According to BEEF-vdW, rhombohedral Y₂Fe₁₇ intermetallic (R3̄m) has a density of states N(E) averaged over approximately E_F ± 0.4 eV of 1.162 states/eV per atom, a degree of spin polarisation around E_F of -6.42 % and a largest local magnetic moment (spin contribution) of 2.504 μB. Experiment gives it an ordered moment of 1.88 μB (for Fe, 10 K, neutron powder diffraction).
At the r2SCAN level, rhombohedral TiSn₃S₇Se (R3m) (+1% strain applied along the [0001] axis) shows a conduction-band effective mass of 0.57 mₑ.
According to HSE06, cubic rubidium cobalt hydride Rb₃CoH₆ (Fm3̄m) has a calculated smallest valence-to-conduction band gap at the same k-point of 4.442 eV, a Hill-averaged shear modulus G_H of 14.71 GPa, a VRH Young's modulus of 36.80 GPa, an elastic tensor component C11 of 50.03 GPa, an elastic tensor component C12 of 11.93 GPa and an elastic tensor component C44 of 12.36 GPa.
According to HSE06, LiNbO3-type TiNiO₃ (remark: not the ground state) has a calculated VBM–CBM gap of 3.69 eV.